DFT results

1. CaZn$_{2}$PI$_{3}$ (#6): HSE06 calculated smallest valence-to-conduction band gap at the same k-point 3.357 eV
2. ZrAgGa$_{2}$ (#123): TM N(E) within ~0.2 eV of E$_{F}$ 0.345 states/eV per atom, Fermi velocity averaged over the Fermi surface 6.393 10⁵ m/s
3. Si5C3 (R3m), +2% uniaxial strain along [0001], other dimensions held: non-SCC DFTB (tight binding) (remark: doubtful: it relaxed to a cell whose proportions differ from the given one's by over 8%) softest optical mode frequency at q = 0 (negative if unstable) 123.2 cm^-1
4. BaMg$_{2}$N$_{2}$ (#164), at p = 3 GPa: PBEsol (remark: without LO-TO splitting) highest Γ-point phonon frequency 491 cm^-1
5. PtAg$_{3}$ (#221), at p = 8 GPa: SevenNet-l3i5 (machine-learned potential) (remark: without LO-TO splitting) highest Γ-point phonon frequency 186 cm^-1
6. In$_{4}$NAs$_{2}$Bi (#156): PET-MAD-S 1.6 (machine-learned potential) elastic stiffness c44 17.76 GPa, Voigt-Reuss-Hill Poisson ratio ν$_{VRH}$ 0.351, longitudinal wave velocity of the polycrystalline aggregate 3.539 km/s, speed of sound (shear waves, polycrystal) 1.697 km/s, θ$_{D}$ from the mean sound velocity 189.6 K
7. CaBeSbH (#156): PET-OMAD-S (machine-learned potential) (remark: without LO-TO splitting) highest Γ-point phonon frequency 1472 cm^-1
8. Na$_{2}$Li$_{2}$CaP$_{2}$ (#166), at the lattice parameters of Na$_{2}$Li$_{2}$SrP$_{2}$: r2SCAN low-frequency dielectric constant 16.2
9. NbMo (#74): rev-vdW-DF2 N(E) within ~0.2 eV of E$_{F}$ 0.612 states/eV per atom, Fermi velocity averaged over the Fermi surface 6.617 10⁵ m/s
10. Mn$_{2}$AgAl$_{3}$ (#123): PET-OMat-S (machine-learned potential) average volume per atom 14.3 A^3/atom
11. RuCoNiAl$_{3}$ (#99), +2% equibiaxial strain in (001): r2SCAN electrical resistivity at 300 K 9.5 μΩ·cm
12. FrAlO2 (Fd-3m): PBEsol (remark: without LO-TO splitting) highest Γ-point phonon frequency 866 cm^-1
13. ZnSnP$_{2}$ (#115): r2SCAN lattice parameter a 4.003 Å, c lattice constant 5.635 Å, theoretical density 4.524 g/cc, average nearest-neighbour interatomic distance 2.413 Å [experiment: ZnSnP2 (chalcopyrite, I-42d): density = 4.527 g/cm³ (X-ray)]
14. CaScPO (Pmma): PBEsol average volume per atom 19.2 A^3/atom
15. Ca$_{4}$Te$_{3}$O (#221): SOGGA average volume per atom 27.7 A^3/atom
16. KNa$_{2}$ZnH$_{5}$ (#71), -0.5% equibiaxial strain in (001): PBEsol+D3 average volume per atom 12.1 A^3/atom
17. ordered Ga$_{0.4}$Al$_{0.2}$In$_{0.4}$Sb (#160): MACE-MPA-0 (machine-learned potential) softest optical mode frequency at q = 0 (negative if unstable) 28.68 cm^-1
18. CaScNi$_{2}$As$_{2}$ (#164): MS1 calculated E$_{gap}$ 0.00 eV
19. Sc2SiTe (R-3m): PBEsol enthalpy of formation -0.98 eV per atom
20. KBeAs (#187): PBEsol average volume per atom 22.3 A^3/atom
21. KSbTe$_{2}$ (#15): BEEF-vdW average volume per atom 43.1 A^3/atom
22. Ni$_{3}$AgAu$_{2}$In$_{6}$ (#148), +1.5% equibiaxial strain in (0001): r2SCAN lattice parameter a 7.342 Å, c lattice constant 15.51 Å, theoretical density 9.406 g/cc, average nearest-neighbour interatomic distance 2.622 Å, minimum first-shell coordination distance d$_{min}$ of In 2.661 Å, maximum distance from In to its first-shell neighbors 2.886 Å
23. SrNi2Zn2 (Fmmm): PBEsol calculated E$_{gap}$ 0.00 eV
24. wurtzite Si$_{0.5}$Ge$_{0.5}$ (#186), at p = 1 GPa: WC softest optical mode frequency at q = 0 (negative if unstable) 63.49 cm^-1
25. SnMoS$_{4}$ (#160): optB88-vdW enthalpy of formation -0.50 eV per atom
26. SrLaRu2Sn2 (P4mm): r2SCAN average volume per atom 25.8 A^3/atom
27. Hg3ZnSe4 (R3m), +2% biaxial strain in the (11-20) plane, other dimensions held: MACE-MPA-0 (machine-learned potential) E$_{strain}$ 6.971 meV/atom, ⟨σ$_{∥}$⟩ (tension positive) 1.849 GPa
28. LaHfRh$_{2}$ (#123): PET-OMat-S (machine-learned potential) (remark: without LO-TO splitting) highest Γ-point phonon frequency 181 cm^-1
29. Co$_{2}$NiCu$_{3}$Sn$_{6}$ (#148): PET-OMAD-S (machine-learned potential) (remark: without LO-TO splitting) highest Γ-point phonon frequency 245 cm^-1
30. D03 Fe$_{3}$Ga, at p = 4 GPa: PBEsol N(E) within ~0.2 eV of E$_{F}$ 0.818 states/eV per atom, Fermi velocity averaged over the Fermi surface 2.553 10⁵ m/s, spin polarisation of the electronic states near the Fermi level -35.33 %, highest spin moment of any atom 2.362 μB [experiment: Fe3Ga (Fm-3m) at ambient pressure: ordered moment = 2.5 μB (for Fe)]
31. MoSi2-type Au$_{2}$Al, (001) in-plane biaxial strain of +1%, no out-of-plane cell relaxation: WC N(E) within ~0.2 eV of E$_{F}$ 0.245 states/eV per atom, Fermi velocity averaged over the Fermi surface 11.48 10⁵ m/s
32. LiO$_{2}$Cl (#63): r2SCAN+rVV10 calculated E$_{gap}$ 2.97 eV